DFT results

According to DFT-r2SCAN, ZrIrAs [Imm2, No. 44] has an electronic density of states near the Fermi level (within about 0.2 eV) of 0.341 states/eV per atom.

According to r2SCAN+SOC, an AlB2-type tantalum diboride(101̄1) slab [P6/mmm, No. 191] (12.4 Å thick film) has a work function Φ of 4.4 eV. Experiment gives TaB2 (P6/mmm) a work function of 4.09 eV (298 K).

At the vdW-DF2 level, Cu substituting for Ag in K3Ag2F7 [Ccce] (1 in 4) shows an electronic density of states near the Fermi level (within about 0.4 eV) of 0.286 states/eV per atom, a total magnetic moment per cell of 0.001 μB and a maximum site-projected spin moment of 0.000 μB.

At the r2SCAN+SOC level, Sb substituting for Zn in chalcopyrite ZnSiAs2 [I-42d] (1 in 16) (remark: doubtful: it includes the strain energy of another functional's geometry) shows a substitution energy E_sub of 3.6 eV.

According to r2SCAN+SOC, calcium replacing magnesium (CaMg) in MgHf₂Zr [P4mm, No. 99] (1-in-9 replacement) has an electronic density of states near the Fermi level (within about 0.4 eV) of 0.893 states/eV per atom.

According to DFT-PBEsol, a neutral Cd vacancy (site 3 of 3) in Cd3ZnS4 [Cc] (32-atom cell, from the pure elements) (remark: doubtful) has a ΔEf of 4.0 eV.

At the WC level, Mg₃Y₃Pt₂Al [P31m, No. 157] shows an electronic density of states near the Fermi level (within about 0.4 eV) of 0.686 states/eV per atom.

At the DFT-r2SCAN level, the (101) surface of VRh [P4/mmm] (6.5 Å film) shows a computed band gap of 0.0 eV.

According to DFT-HSE06, a K₂YO₆I(110) slab [Fm3̄m, No. 225] (8.7 Å thick film) has an average nearest-neighbor distance ⟨dNN⟩ of 2.049 Å, a film thickness measured between the outermost atomic centers of 8.369 Å and a shortest interatomic contact of 1.793 Å.

According to r2SCAN+SOC, a neutral Hf-on-Ru antisite in Hf2RuGe2 [P4/mbm] (30-atom cell) has an electronic density of states near the Fermi level (within about 0.4 eV) of 0.438 states/eV per atom.

According to r2SCAN+rVV10, a Na₂AgAsS₄(100) slab [I4̄, No. 82] (10.5 Å thick film) has an E_vac − E_VBM of 5.8 eV.

At the HSEsol level, a 2D form of Si₂Se [Cmcm, No. 63] (number of layers: 3) shows a computed direct band gap of 0.490 eV.

At the DFT-PBEsol level, a neutral H interstitial in Zr2TiN [Immm] (36-atom cell, from the pure elements) shows a ΔEf of -0.9 eV.

At the r2SCAN+SOC level, CaCu₂GaGe [Imm2, No. 44] (remark: doubtful: it includes the strain energy of another functional's geometry) shows a formation energy from the elements of -0.3 eV per atom.

At the DFT-HSE06 level, PdAu3 [P63/mmc] (remark: doubtful: it includes the strain energy of another functional's geometry) shows a formation energy from the elements of -0.1 eV per atom. In experiments on PdAu3 (alloy, Fm-3m), the formation enthalpy is -32 kJ/mol (298 K, direct reaction calorimetry).

At the r2SCAN+SOC level, the (010) surface of AgAuS2 [C2/m] (5.4 Å film) shows a work function Φ of 5.4 eV.

According to DFT-HSE06, the neutral antimony vacancy (VSb) in BaSrAg₂Sb₂ [P3̄m1, No. 164] (supercell of 24 atoms) (remark: doubtful) has a total magnetic moment per cell of 0.500 μB and a maximum site-projected spin moment of 0.032 μB.

According to mBEEF, cadmium selenide (CdSe) [Fm3̄m, No. 225] has an electronic density of states near the Fermi level (within about 0.4 eV) of 0.288 states/eV per atom.

According to r2SCAN+D3(BJ)-ATM, antimony replacing tin (SbSn) (6-fold site) in a sheet of tin sesquioxide (Sn₂O₃) (1-in-12 replacement) has a total magnetic moment per cell of 1 μB and a maximum site-projected spin moment of 0.178 μB.

At the DFT-r2SCAN level, the neutral arsenic vacancy (VAs) in MgRuAs [Pnma, No. 62] (24-atom cell, μi = μi(pure element)) shows a ΔEf of 2.9 eV.

According to DFT-PBEsol, Pt substituting for Cu (site 2 of 2) in Cu3PSe4 [Pmn21] (1 in 12) has a substitution energy E_sub of 1.0 eV.

At the DFT-PBEsol level, Ba2AuO2Cl [R-3m] shows a mean atomic volume of 25 Å3/atom.

At the HISS level, a Ta₃IrRh₂(101) slab [P4/mmm, No. 123] (11.0 Å thick film) shows an electronic density of states near the Fermi level (within about 0.2 eV) of 0.480 states/eV per atom.

At the DFT-PBEsol level, iron monophosphide (FeP) [C2/m, No. 12] shows a mean atomic volume of 11 Å3/atom. In experiments on FeP (Pna21), the volume is 11.65 Å³/atom (diffraction).

According to DFT-PBEsol, a neutral Ca vacancy in RbCaCl3 [R3c] (40-atom cell) has a total magnetic moment per cell of 1.999 μB and a maximum site-projected spin moment of 0.221 μB.

According to MS-PBEl, a VPd₅(010) slab [Cmmm, No. 65] (22.8 Å thick film) has a magnetic moment per atom of 0.2 Bohr magnetons per atom.

According to r2SCAN+SOC, a Pt₅Al(100) slab [C2/m, No. 12] (17.2 Å thick film) (remark: doubtful: it includes the strain energy of another functional's geometry) has an E_surf of 1.7 J/m².

According to DFT-PBEsol, a MgV₂Rh₃(101) slab [P4/mmm, No. 123] (10.9 Å thick film) has an E_surf of 2.3 J/m².

At the MS0 level, the neutral aluminum vacancy (VAl) (site 4 of 7) in Ti₄NbAl₁₁ [P4mm, No. 99] (supercell of 64 atoms) shows an electronic density of states near the Fermi level (within about 0.4 eV) of 0.433 states/eV per atom.

At the vdW-DF3-opt2 level, a BaAg₂GaSn(100) slab [P4/nmm, No. 129] (11.8 Å thick film) shows a work function Φ of 3.8 eV.

At the DFT-PBEsol level, Sr₄SnP [P4/mmm, No. 123] shows a lowest ω_opt(Γ) (< 0 if imaginary) of 51.16 cm⁻¹.

At the WC level, the (11-20) surface of CuTiGe [P63mc] (8.1 Å film) (remark: doubtful: it includes the strain energy of another functional's geometry) shows an E_surf of 1.9 J/m².